Crystal	Space group	Case	measured	Theory	Remark	Volume [Å³ per atom]
monoclinic NiTi	-	ε_biax = -1.5% in the (010) plane	unstrained NiTi (P21/m): volume = 13.73 Å³/atom (diffraction)	MEAM (force field)	doubtful: it relaxed to a cell whose proportions differ from the given one's by over 8%	14
BaSrF2Cl2	R-3m	-	-	PET-MAD-S 1.6 (machine-learned potential)	-	26
MnPtGa	P6_3/mmc, #194	-	volume = 15.08 Å³/atom (diffraction)	SevenNet-0 (machine-learned potential)	-	15
Sr2HfSnN4	C2/m, #12	-	-	SevenNet-l3i5 (machine-learned potential)	-	15
Pt6FeNi7	P4/mmm, #123	-	-	GGA-PBE	-	13
BaPbHf2O6	P4/mmm, #123	ε_biax = +1.5% in the (110) plane	-	GGA-PBEsol	-	14
HfSn3Se8	I-42m, #121	ε_biax = -1.5% in the (001) plane	-	GGA-PBEsol	-	25
TaVMoC2	R3m, #160	ε_[1-100] = +3%, uniaxial	-	GGA-PBE	-	12